Simulation summary

HSE gives Zr$_{3}$GeO$_{8}$ (space group P$\bar{4}$3m, No. 215) an atomic volume of 10.7 A^3/atom. Measurements on Zr3GeO8 (I-42m) find a volume of 10.91 Å³/atom (diffraction). SOGGA gives Al$_{4}$PAs$_{2}$Sb (space group R3m, No. 160) (remark: doubtful: the gap is so narrow that the bands may be inverted) a hole effective mass (harmonic mean over directions) of 0.262 m_e. r²SCAN gives Tl2MgSiS4 (space group I-42m) (on the lattice of K2MgSiS4) (remark: without LO-TO splitting) a highest Γ-point phonon frequency of 511 cm⁻¹. HSE gives NaLiTe (sodium lithium telluride) (space group P4/nmm, No. 129) a theoretical lowest direct bandgap of 3.136 eV.